[DFT (PBE)] cubic GaN, uniaxial ε_[111] = +2.25%, ε⊥ = 0 (remark: without LO-TO splitting): ω_max(Γ) = 502 cm⁻¹; vs experiment: unstrained GaN (F-43m): highest zone-centre phonon = 552 cm⁻¹